Benchmark for Np (Pnma)

Debye temperature: calculated: CHGNet 0.3.0 (machine-learned potential) 159.6 K; r2SCAN 280 K; PBEsol 301.8 K | measured: 188 K (α); 163 K (298 K, calorimetric)
Young's modulus: calculated: CHGNet 0.3.0 (machine-learned potential) 94.41 GPa; PBEsol 313.1 GPa; r2SCAN 265 GPa | measured: 200 GPa (polycrystal, 298 K, From ultrasonic longitudinal and shear speeds)